monoclinic Ag1 Na1 S4 Y2 [Pm]; HSE06; calculated E_gap 3.19 eV
triclinic As1 Sb3 Ta2 [P1]; HSE06; calculated E_gap 0.00 eV
Hf2Nb3V3S12 [P1]; HSE03; calculated E_gap 1.16 eV
orthorhombic S1 Sb2 Sc3 [Immm]; PBEsol; calculated E_gap 0.00 eV
AgInCl4 [I-4], at 3 GPa; PBEsol; calculated E_gap 2.11 eV
orthorhombic Al5 As2 P2 Sb1 [Imm2], under 4 GPa; PBEsol; calculated E_gap 0.71 eV
tetragonal Na2 S4 Sn1 Sr1 [I-42m]; HSE06; calculated E_gap 3.19 eV [measured: Na2 S4 Sn1 Sr1 (trigonal, R3c): band gap = 3.12 eV]
tetragonal In1 Rb1 S2 [I-4m2]; HSE06; calculated E_gap 2.67 eV
monoclinic PbSnO3 (lead metastannate) [C2/m]; r²SCANh+SOC; calculated E_gap 3.03 eV [measured: PbSnO3 (Fd-3m): band gap = 2.8 eV (powder, UV-vis diffuse reflectance)]
BeMg3SeTeS2 [Cm], +1.6% uniaxial strain along [010]; DD-r²SCANH+SOC; calculated E_gap 4.15 eV
ZrGeO4 [Cmmm], -2.25% biaxial strain in the (010) plane, other dimensions held; HSE06; calculated E_gap 3.35 eV
tetragonal CaS3 (calcium trisulfide) [P-421m]; CAM-B3LYP; calculated E_gap 5.79 eV